Task: estimate the DFT-PBEsol result for Hf2 Ni1 Rh1 [P4/mmm, no. 123].
Answer: density 13.28 g/cm³, mean distance to the nearest neighbour 2.749 Å, lattice constant a 3.192 Å, lattice constant c 6.364 Å and mean distance from the Hf site to its 8 nearest neighbours 2.762 Å

Q: What does PET-MAD-S 1.6 (machine-learned potential) give for Bi2 O6 Pb1 Sn1 [R$\bar{3}$, no. 148]?
A: The volume is 16.3 Å³/atom.

Q: What does DFT-PBEsol give for Bi1 Br6 Cs1 Pb1 [P312, no. 149]?
A: The electron effective mass is 0.63 m_e.

Q: What does optB86b-vdW give for Al3 As6 P1 Sb4 [R3m, no. 160] (remark: doubtful: it includes the strain energy of another functional's geometry)?
A: The formation energy is 0.00 eV/atom.

In the lab, CaCuO2 (infinite-layer, P4/mmm) shows a highest zone-centre phonon of 573 cm⁻¹ (film, 300 K, infrared reflectivity).
Q: What does DFT-PBEsol give for infinite-layer CaCuO$_{2}$ (uniaxially strained by +2% along [100]) (remark: without LO-TO splitting)?
A: The highest zone-center phonon is 627 cm-1.

Q: What does PET-OMat-S (machine-learned potential) give for Ru3 Ti2 Y1 [P4/mmm, no. 123]?
A: The volume is 16.2 Å³/atom.

Task: estimate the r²SCAN+D3(BJ) result for O8 Se3 Te1 [Pm, no. 6].
Answer: hole mass (harmonic mean over directions) 1.831 m_e and highest zone-centre vibration of the computed cell 928.2 cm⁻¹

Task: estimate the PET-MAD-S 1.6+D3(BJ) (machine-learned potential) result for Hf1 S2 Se2 Sn1 [P$\bar{3}$m1, no. 164] ((0001)-plane biaxial strain: -1%).
Answer: volume 23.7 Å³/atom

Q: What does DFT-PBEsol give for As1 Br2 Ca3 I1 [P4/mmm, no. 123]?
A: The volume is 30.2 Å³/atom.

Q: What does GW (G0W0@PBE) give for Cd1 F6 Na2 Zn1 [Fm$\bar{3}$m, no. 225]?
A: The calculated band gap is 6.04 eV.

Task: estimate the DFT-PBEsol result for Ir3 Rh3 V2 [P$\bar{6}$m2, no. 187].
Answer: lowest optical phonon at the zone centre (negative if imaginary) 90.82 cm⁻¹, resistivity from phonons at 300 K (in the basal plane) 12.86 μΩ cm, resistivity from phonons at 300 K (along c) 9.121 μΩ cm, electron-phonon coupling constant λ 0.251 and electrons' mean free path at 300 K 11.61 nm

Task: estimate the DFT-r2SCAN result for Ba2 Ge3 Rh2 Si3 [C2, no. 5] (remark: without LO-TO splitting).
Answer: highest zone-center phonon 329 cm-1

Task: estimate the DFT-PBEsol result for 2H-AgAlO$_{2}$.
Answer: calculated smallest direct gap 2.641 eV

Experimentally, Sn (I41/amd) has a band gap of 0 eV (a metal, no gap).
Q: What does HSEsol give for β-Sn?
A: The calculated band gap is 0.00 eV.

Task: estimate the WC result for Ca1 O2 Zn1 [P4/mmm, no. 123].
Answer: density of states within about 0.2 eV of the Fermi level 0.076 states/eV per atom

Q: What does DFT (LDA) give for Ga2 Ge1 Rb2 Si1 [P$\bar{6}$m2, no. 187] ((0001)-plane biaxial strain: +2%)?
A: The lowest optical phonon at the zone centre (negative if imaginary) is 47.70 cm⁻¹.

Task: estimate the G0W0+BSE result for Li1 O6 Sc2 Ta1 [R3, no. 146] ((0001)-plane biaxial strain: +2.25%).
Answer: binding energy of the lowest direct exciton 1.106 eV, energy of the lowest bright exciton 5.101 eV and refractive index at 589 nm with excitons 2.121

Task: estimate the DFT (LDA) result for AlNbPt2 [P4/mmm].
Answer: elastic constant C13 220.4 GPa, elastic constant C33 307.4 GPa, elastic constant C44 139.2 GPa, Poisson's ratio (Hill average) 0.342, longitudinal speed of sound in a polycrystal 4.983 km/s and transverse speed of sound in a polycrystal 2.444 km/s

Task: estimate the DFT-r2SCAN result for Ca2Ta2O7 [Fd-3m] (-1.5% uniaxial strain along [111]).
Answer: lowest optical phonon at the zone centre (negative if imaginary) 46.55 cm⁻¹, mean electronic relative permittivity 4.485, long-wavelength refractive index (mean over directions) 2.118 and birefringence (extraordinary less ordinary index) -0.009

Q: What does TM give for Se1 Si1 Y2 [P4/mmm, no. 123]?
A: The density of states within about 0.2 eV of the Fermi level is 0.209 states/eV per atom and the mean Fermi velocity is 5.500 10⁵ m/s.

Q: What does optB88-vdW give for LaScGa2 [P4/mmm] (+1% uniaxial strain along [001])?
A: The density of states within about 0.2 eV of the Fermi level is 0.626 states/eV per atom, the mean Fermi velocity is 3.651 10⁵ m/s, the energy relative to the unstrained cell is 0.549 meV/atom and the uniaxial stress, positive in tension is 0.751 GPa.

Q: What does PET-OMat-S (machine-learned potential) give for Ga1 Sc3 Zn2 [P$\bar{3}$m1, no. 164] ((0001)-plane biaxial strain: +1.6%) (remark: without LO-TO splitting)?
A: The highest zone-center phonon is 230 cm-1.

Q: What does DFT-r2SCAN give for Cd1 Ni4 Sc1 [F$\bar{4}$3m, no. 216] (with the lattice vectors of ScNi$_{4}$Zn)?
A: The mean distance to the nearest neighbour is 2.494 Å and the mean distance from the Cd site to its 16 nearest neighbours is 2.802 Å.

Q: What does DFT-r2SCAN give for Au2 Ca1 Pd3 [P6/mmm, no. 191]?
A: The formation energy is -0.49 eV/atom.

Task: estimate the DFT-PBEsol result for K2EuCdBiSb [I212121].
Answer: density 5.250 g/cm³, mean distance to the nearest neighbour 3.271 Å, lattice constant a 7.086 Å, lattice constant b 7.091 Å, lattice constant c 16.95 Å and mean distance from the Eu site to its 12 nearest neighbours 3.520 Å

Q: What does DFT-HSE06 give for Bi1 K3 O9 Ta2 [P$\bar{3}$m1, no. 164] ((0001)-plane biaxial strain: +1.5%)?
A: The volume is 13.4 Å³/atom.

Task: estimate the MACE-MPA-0 (machine-learned potential) result for C1 Ge3 Pb1 Si3 [R3m, no. 160].
Answer: volume 21.0 Å³/atom

Task: estimate the PET-OMAD-S (machine-learned potential) result for As2 Cd1 [I4$_{1}$22, no. 98].
Answer: volume 24.8 Å³/atom

Q: What does DFT-PBEsol give for ordered Sr$_{0.5}$Ca$_{0.5}$I$_{2}$ [Cmmm, no. 65]?
A: The static dielectric constant is 8.0.

In experiments on TiNi3 (P63/mmc), the volume is 11.67 Å³/atom (diffraction).
Task: estimate the DFT-HSE06 result for L12 TiNi$_{3}$.
Answer: volume 11.3 Å³/atom

Task: estimate the DFT-HSE06 result for Mg5VO6 [C2/m].
Answer: electron effective mass 0.36 m_e

Task: estimate the vdW-DF-cx result for Ag1 Bi1 Ca1 [F$\bar{4}$3m, no. 216].
Answer: calculated band gap 0.00 eV